Computed values

DFT-r2SCAN gives Ag18PdN6Se5O18 in P3 (no spin) a density of 6.61 g/cm³ and a cohesive energy of 3.11 eV/atom.
DFT-r2SCAN predicts that Hf2Zr2N3 in R-3m has a density of 10.21 g/cm³, an energy above competing phases of 4 meV/atom, a cohesive energy of 7.21 eV/atom and a states at Fermi level of 0.34 per eV per atom.
an optimally tuned hybrid (PBE-based, with a spin-orbit correction) predicts that MgSb2O4 in P42/mbc has a calculated excess of the least direct gap over the band gap, by the optimally tuned hybrid of 0.00 eV.
DFT-HSE06 predicts that trigonal Hg₄CdTe₅ in P3m1 has a calculated least direct gap of 0.18 eV and a calculated band gap with spin-orbit coupling of 0.00 eV. In the lab, Hg4CdTe5 (alloy, F-43m) shows a band gap of 0.15 eV (295 K, standard empirical value). In the lab, Hg0.8Cd0.2Te (alloy, F-43m) shows a band gap of 0.16 eV (298 K, optical absorption).
HSE06 with spin-orbit coupling gives monoclinic In₂SnSe₄ in C2/m an excess of the least direct gap over the band gap by HSE06 with spin-orbit coupling of 0.69 eV and a narrowing of HSE06's band gap by spin-orbit coupling of 0.02 eV.
DFT-r2SCAN predicts that a dilute Na solute in TiFeGe2 in Pbam has a heat of solution of Na of 0.69 eV, a heat of solution of Na at saturation of 1.11 eV and a change of volume by one atom of Na of 5.5 Å³.
r2SCAN+rVV10 predicts that trigonal Ag₂InGaO₄ in P-3m1 (remark: no self-trapped carrier was found) has a hole self-trapping energy of 0.00 eV.
DFT-r2SCAN predicts that rhombohedral Co₃Te₈ in R-3 has a volume of 24 Å³ per atom.
DFT-r2SCAN predicts that hexagonal Ba₃Ti₃O₆(BO₃)₂ in P-62m has a density of 4.99 g/cm³, an energy above competing phases of 14 meV/atom and a cohesive energy of 6.55 eV/atom.
DFT-PBEsol predicts that YZr4N6 in Cmcm has a shear modulus of 127 GPa and a Young's modulus of 319 GPa.
DFT-r2SCAN predicts that hexagonal ScZr₃ in P6₃/mmc has a bulk modulus of 85 GPa.
DFT-r2SCAN predicts that tetragonal Gd₂MgIr₂ in P4/mbm has a shear modulus of 30 GPa and a Young's modulus of 82 GPa.
r2SCAN+U gives tetragonal Li₂₄CaMn₃Cl₃₂ in I4/mmm an energy of formation of -2.0 eV per atom.
RPBE predicts that hexagonal CrNb₄S₈(0001) surface in P6₃/mmc has an adsorption energy of whole CO2 in RPBE of -0.29 eV.
DFT-PBEsol predicts that tetragonal HfZn₂Al(101) surface in P4/mmm has a surface energy of 2.0 J/m².
DFT-r2SCAN gives a neutral Zn vacancy in spinel ZnIn2O4 in Fd-3m (Zn-rich) a defect formation energy of 7.4 eV.
r2SCAN (on a learned potential's structures, which DFT didn't relax again where its forces were small, with any size correction from that potential's own relaxations) gives monoclinic AlTaO₄ in C2/m (remark: here with no correction for the supercell's size) a migration barrier for O by vacancies in all three directions of 2.07 eV.
r2SCAN+rVV10 predicts that monoclinic Bi₄Te₃S₃(100) surface in Cm (remark: from the mean of two unlike faces) has a semilocal electron affinity of 4.75 eV and a semilocal ionisation energy of 5.21 eV.
r2SCAN, against HSE06's band edges predicts that Tc on Ta's site in Ta3O6N in Cm has a defect's donor level, below the conduction-band bottom of 1.75 eV and a defect's acceptor level, above the valence-band top of 1.73 eV.
DFT-r2SCAN gives monoclinic NaV₃O₈(100) surface in P2₁/m a surface energy of 0.4 J/m².
DFT-r2SCAN gives pyrochlore La₂Hf₂O₇ in Fd-3m a volume of 14 Å³ per atom.
r2SCAN+rVV10 gives orthorhombic GaTeI(010) surface in Pnnm an ionization potential of 6.0 eV.
DFT-r2SCAN gives the Cᵢ defect in rhombohedral Hf₅N₄ in R-3m a binding energy of one added C atom of 2.68 eV, a volume that one added C atom takes up of 3.0 Å³ and a change of the cell's net moment with one C atom added of 0.00 μB.
DFT-r2SCAN predicts that tetragonal LaN in I4mm has a net moment of 0.0 μB per atom.
DFT-r2SCAN gives Sc5BSe4 in I4/m a volume of 19 Å³ per atom.
DFT-HSE06 predicts that AgCu3Ga4Se8 in P1 has a calculated band gap of 1.4 eV.
DFT-r2SCAN gives orthorhombic La₅Sn₂Te₂ in Cmce a volume of 33 Å³ per atom.
DFT-r2SCAN gives Ba4CaTi5O15 in Cm a density of 5.57 g/cm³, an energy above competing phases of 20 meV/atom and a cohesive energy of 6.45 eV/atom.
DFT-r2SCAN gives the Nᵢ defect in monoclinic Sc₃Pt₇Si₄ in C2/m a binding energy of one added N atom of -0.61 eV, a volume that one added N atom takes up of 6.6 Å³ and a change of the cell's net moment with one N atom added of 0.00 μB.
r2SCANh gives rhombohedral RbNdS₂ in R-3m a density of 4.14 g/cm³ and an energy above competing phases of -174 meV/atom.
DFT-HSE06 gives rhombohedral BaGe₇P₁₂ in R-3 a calculated least direct gap of 1.08 eV.
DFT-r2SCAN predicts that the (11-22) surface of Zr3Ti2Ge3 in P63/mcm has a surface energy of 2.0 J/m².